Compound, Symmetry, System, Method, Result, expt.
CdGa, P-6m2, -, TPSS, electronic density of states near the Fermi level (within about 0.2 eV) 0.423 states/eV per atom, -
AlB₂Ga₂P₅, "Cm, no. 8", -, PBEsol, incompressibility 106 GPa, -
NaAlSnTe2Se2, C2, -, r²SCAN, E_form -0.71 eV per atom, -
indium(II) telluride, "Fm3̄m, no. 225", -, TM, volume per atom 29.1 Å3/atom, volume = 29.22 Å³/atom (diffraction)
CN₂VW₂, "Amm2, no. 38", at the lattice parameters of NbW₂CN₂, LAK, calculated energy band gap 0.00 eV, -
LaYPt2, Amm2, -, GAM, electronic density of states near the Fermi level (within about 0.2 eV) 0.723 states/eV per atom; average Fermi velocity 4.278 10⁵ m/s, -
InGaPAs, P3m1, -0.8% biaxial strain in the (10-10) plane, GFN1-xTB (tight binding), E(ε) − E(0) 1.185 meV/atom; ⟨σ∥⟩ (tension positive) -0.972 GPa, -
AgCuMo₆, "Pm3̄, no. 200", -, r²SCAN, volume per atom 15.2 Å3/atom, -